First-principles data

Q: What does PBEsol give for AlB2-type HfB2 (P6/mmm) (+1.6% biaxial strain in the (0001) plane) (remark: without LO-TO splitting)?
A: The maximum zone-center phonon frequency (no LO-TO splitting) is 760 cm⁻¹.

Task: estimate the PET-MAD-S 1.6 (machine-learned potential) result for cubic SrTiO3 (Pm-3m) (+2% uniaxial strain along [110]) (remark: without LO-TO splitting).
Answer: maximum zone-center phonon frequency (no LO-TO splitting) 521 cm⁻¹
Measurements on unstrained SrTiO3 (cubic perovskite, Pm-3m) find a highest zone-centre phonon of 546.1 cm⁻¹ (single crystal, 300 K, FTIR reflectivity).

Task: estimate the PBEsol result for InAlP2 (P3m1) (remark: without LO-TO splitting).
Answer: maximum zone-center phonon frequency (no LO-TO splitting) 411 cm⁻¹

Q: What does SevenNet-0 (machine-learned potential) give for MgAlCH (P4/mmm) (-0.75% uniaxial strain along [110]) (remark: doubtful: it relaxed to a cell whose proportions differ from the given one's by over 8%; without LO-TO splitting)?
A: The maximum zone-center phonon frequency (no LO-TO splitting) is 1148 cm⁻¹.

Q: What does PET-OMat-S (machine-learned potential) give for hexagonal close-packed La (-0.8% biaxial strain in the (0001) plane) (remark: without LO-TO splitting)?
A: The maximum zone-center phonon frequency (no LO-TO splitting) is 42 cm⁻¹.

Q: What does PBE give for Cd2SSe (P3m1) (remark: without LO-TO splitting)?
A: The maximum zone-center phonon frequency (no LO-TO splitting) is 248 cm⁻¹.

Q: What does PBE give for orthorhombic BaPbTi2O6 (Amm2) (remark: without LO-TO splitting)?
A: The maximum zone-center phonon frequency (no LO-TO splitting) is 654 cm⁻¹.

Q: What does PBE give for orthorhombic ordered Ta0.25Nb0.75P (Pmm2) (remark: without LO-TO splitting)?
A: The maximum zone-center phonon frequency (no LO-TO splitting) is 386 cm⁻¹.